First-principles data

Mg3Be2Te2Se3 in R3m, temperature: 300 by Boltzmann equation in PET-MAD, on a structure that the potential relaxed and DFT didn't => mean lattice thermal conductivity at 300 K by the Boltzmann equation in a learned potential 18.69 W/(m K), lattice thermal conductivity in its best direction at 300 K by the Boltzmann equation in a learned potential 22.11 W/(m K), lattice thermal conductivity in its worst direction at 300 K by the Boltzmann equation in a learned potential 11.85 W/(m K), ratio of the best direction's lattice thermal conductivity to the worst's at 300 K by the Boltzmann equation in a learned potential 1.87, mean lattice thermal conductivity with one isotope of each element at 300 K by the Boltzmann equation in a learned potential 20.83 W/(m K), mean width of the phonons, as a share of their frequency, at 300 K by the Boltzmann equation in a learned potential 0.65 %
Fe$_2$O$_3$ (iron(III) oxide) in C2/m, #12 by r2SCAN+U => formation energy -1.66 eV per atom; vs measured: Fe2O3 (trigonal, R-3c): formation enthalpy -822.2 kJ/mol (293 K)
KLa$_2$Mn$_2$O$_7$ in I4/mmm, #139 by DFT (r2SCAN) => volume 12.6 Å³ per atom
sillimanite (Al$_2$SiO$_5$) by DFT (r2SCAN) => density 3.25 g/cm³, energy above competing phases 5 meV/atom, cohesive energy 6.45 eV/atom; vs measured: density 3.25 g/cm³ (sillimanite, natural fibrous gem)
Ti$_5$N$_6$ in C2/m, #12 by r2SCAN, for the best-conducting or the mean polarisation (remark: above a zero of ε1 at 1.52 eV that is too damped to count) => energy of the lowest plasmon for the best-conducting or the mean polarisation 12.43 eV
NdB$_2$C in Pbam, #55 by DFT (r2SCAN) (remark: 4f moments left out) => magnetic moment 0.00 μB per atom
(100) RuN$_3$F$_2$ surface in C2/m, #12 by r2SCAN+rVV10 => surface energy 0.15 J/m²
(11$\bar{2}$0) Na$_{11}$AgAl$_4$F$_{24}$ surface in R3, #146 by DFT (r2SCAN) => surface energy 0.59 J/m²
NaCl-type scandium monoxide by isotropic Eliashberg theory in PBEsol => superconducting temperature by isotropic Eliashberg theory 16.9 K
RuCuZn$_4$ in Amm2, #38 by DFT (r2SCAN) => shear modulus 35 GPa, Young's modulus 96 GPa
(211) HfZnGa$_2$ surface in P4/mmm, #123 by DFT (PBEsol) => surface energy 1.54 J/m²
Li2CaAs in R3m by DFT (r2SCAN) => largest atomic moment 0.10 μB, magnetisation 0.00 T
MgAl$_8$O$_{12}$(NO$_3$)$_2$ in P$\bar{3}$, #147 by r2SCAN+rVV10 => bulk modulus 83 GPa
AgLa₂AuTe₄ in P2₁, temperature: 300 by Boltzmann equation in PET-MAD, on a structure that the potential relaxed and DFT didn't => share of the lattice thermal conductivity that is tunnelling between modes at 300 K by the Boltzmann equation in a learned potential 43.43 %, share of the heat-carrying phonons' scattering that is by four-phonon collisions at 300 K by the Boltzmann equation in a learned potential 14.3 %, free path beyond which half of the heat is carried at 300 K by the Boltzmann equation in a learned potential 7.7 nm, lattice thermal conductivity along a at 300 K by the Boltzmann equation in a learned potential 0.39 W/(m K), lattice thermal conductivity along b at 300 K by the Boltzmann equation in a learned potential 0.54 W/(m K), lattice thermal conductivity along c at 300 K by the Boltzmann equation in a learned potential 0.38 W/(m K)
Pd$_2$AuCd in P4/mmm, #123 by DFT (PBEsol) => phonon-limited resistivity at 300 K along the best direction, with spin-orbit coupling 2.42 μΩ cm, ratio of the highest to the lowest resistivity by direction, with spin-orbit coupling 1.54, phonon-limited resistivity at 77 K by Ziman's formula, with spin-orbit coupling 0.60 μΩ cm, rise of the phonon-limited resistivity with temperature at 300 K, with spin-orbit coupling 0.349 % per K, Drude lifetime of the electrons at 300 K, with spin-orbit coupling 43.5 fs, plasma energy in PBEsol, with spin-orbit coupling 5.97 eV
LiCr(TeO$_3$)$_2$ in P3, #143 by r2SCAN+U => bulk modulus 49 GPa
cubic BaNbO$_3$ by r2SCAN+rVV10 => density 6.76 g/cm³, energy above competing phases -25 meV/atom, cohesive energy 6.70 eV/atom, states at Fermi level 0.25 per eV per atom
CuScTe$_2$ in P$\bar{3}$m1, #164, without spin polarization by r2SCAN+rVV10 => volume 23.4 Å³ per atom
SbTeI (antimony telluroiodide) in R$\bar{3}$, #148 by HSE06+D3 => formation energy -0.17 eV per atom; vs measured: SbTeI (C2/m): formation enthalpy -55.9 kJ/mol (at 298 K, by electromotive force measurements)
(010) MgCd$_2$ZnSb$_4$ surface in Pc, #7 by DFT (r2SCAN) => ionization energy 4.62 eV
Rb4Ag3O2 in P321, wavelength: 633, thickness: 10 by r2SCAN+rVV10 => contrast of the reflectance between polarisations at 633 nm 76 points
KYMg$_4$Se$_4$S$_2$ in P$\bar{3}$m1, #164, temperature: 300 by Boltzmann equation in PET-MAD, on a structure that the potential relaxed and DFT didn't => mean lattice thermal conductivity at 300 K by the Boltzmann equation in a learned potential 7.04 W/(m K), lattice thermal conductivity in its best direction at 300 K by the Boltzmann equation in a learned potential 9.55 W/(m K), lattice thermal conductivity in its worst direction at 300 K by the Boltzmann equation in a learned potential 2.01 W/(m K), ratio of the best direction's lattice thermal conductivity to the worst's at 300 K by the Boltzmann equation in a learned potential 4.74, mean lattice thermal conductivity with one isotope of each element at 300 K by the Boltzmann equation in a learned potential 7.43 W/(m K), mean width of the phonons, as a share of their frequency, at 300 K by the Boltzmann equation in a learned potential 1.00 %
monoclinic zinc molybdate by DFT (r2SCAN) => formation energy -1.98 eV per atom; vs measured: ZnMoO4 (P-1): formation enthalpy -1139.7 kJ/mol
K$_8$LiTe in P3m1, #156 by DFT (PBEsol) => phonon-limited resistivity at 300 K 11.7 μΩ cm
MgAu$_2$O$_3$ in P6$_3$22, #182 by Meep, on r2SCAN with the gap of HSE06 => wire-grid extinction ratio at 193 nm 19.0 dB, wire-grid transmittance at 193 nm 28 %
Ti$_2$SnO$_6$ in C2/m, #12 by B3LYP (remark: without LO-TO splitting) => highest zone-center phonon 779 cm⁻¹
Hf$_3$Sn$_5$S$_{12}$ in R$\bar{3}$m, #166 by r2SCAN+rVV10 => shear modulus 20 GPa, Young's modulus 52 GPa
(010) CoSbSe surface in Pca2$_1$, #29, without spin polarization by DFT (r2SCAN) => ionization energy 5.30 eV
Mg$_2$Al$_3$CrS$_8$ in R$\bar{3}$m, #166 by DFT (r2SCAN) => volume 18.8 Å³ per atom
Li$_2$PdPtBe$_4$ in P4/mmm, #123 by DFT (r2SCAN) => formation energy -0.40 eV per atom
Mn$_7$Co in Im$\bar{3}$m, #229 by DFT (r2SCAN) => density 6.61 g/cm³, energy above competing phases 66 meV/atom, cohesive energy 3.44 eV/atom, states at Fermi level 0.85 per eV per atom
Tc$_4$Os$_4$CN in P3m1, #156 by DFT (r2SCAN) => density 15.89 g/cm³, cohesive energy 7.08 eV/atom, states at Fermi level 0.48 per eV per atom